Computed values

r²SCANh predicts that Ag₇B₂₄LiO₄₀ (P1) has a V/N of 9.2 Å3/atom.

r²SCAN+rVV10 gives CaIn₂Se₄ (R3̄m) a V/N of 29.1 Å3/atom.

r²SCAN+rVV10 predicts that GaNiSn (F4̄3m) has a V/N of 17.0 Å3/atom.

HSEsol predicts that LaO₉V₃ (C222₁) has a V/N of 15.9 Å3/atom.

r²SCAN+rVV10 gives In₂₄MnS₃₆Si₁₁ (P1) a V/N of 24.9 Å3/atom.

r2SCAN predicts that Ag₁₆Hg₈NiO₃₂Si₇ (P1) has a V/N of 14.3 Å3/atom.

PBEsol predicts that Al₃Fe₈ (R3̄m) has a V/N of 11.5 Å3/atom.

r²SCAN+rVV10 predicts that Ca2Zn5Ge (P21/m) has a V/N of 18.4 Å3/atom.

r²SCAN+rVV10 predicts that CuF₆Ir (R3̄) has a V/N of 11.7 Å3/atom.

r2SCAN predicts that C₈CuZr₁₂ (R3̄m) has a V/N of 15.7 Å3/atom.

HSE06 gives Ga₂Mg₂O₉Ti₂ (P3̄c1) (treated as non-magnetic) a V/N of 10.0 Å3/atom.

r²SCAN+rVV10 predicts that LaCO (C2/m) has a V/N of 17.1 Å3/atom.

HSE06 predicts that MgZn26O27 (F-43m) has a V/N of 11.9 Å3/atom.

r²SCAN+rVV10 gives olivine-type Cl₄Na₂Zn a V/N of 24.3 Å3/atom.

r2SCAN predicts that Bi2O2Se (I4/mmm) has a V/N of 18.6 Å3/atom. Experiment gives it a volume of 18.49 Å³/atom (diffraction).

r²SCAN+rVV10 gives Ta (Pm-3n) a V/N of 18.3 Å3/atom. Measurements on Ta (P-421m) find a volume of 18.44 Å³/atom (295 K, diffraction).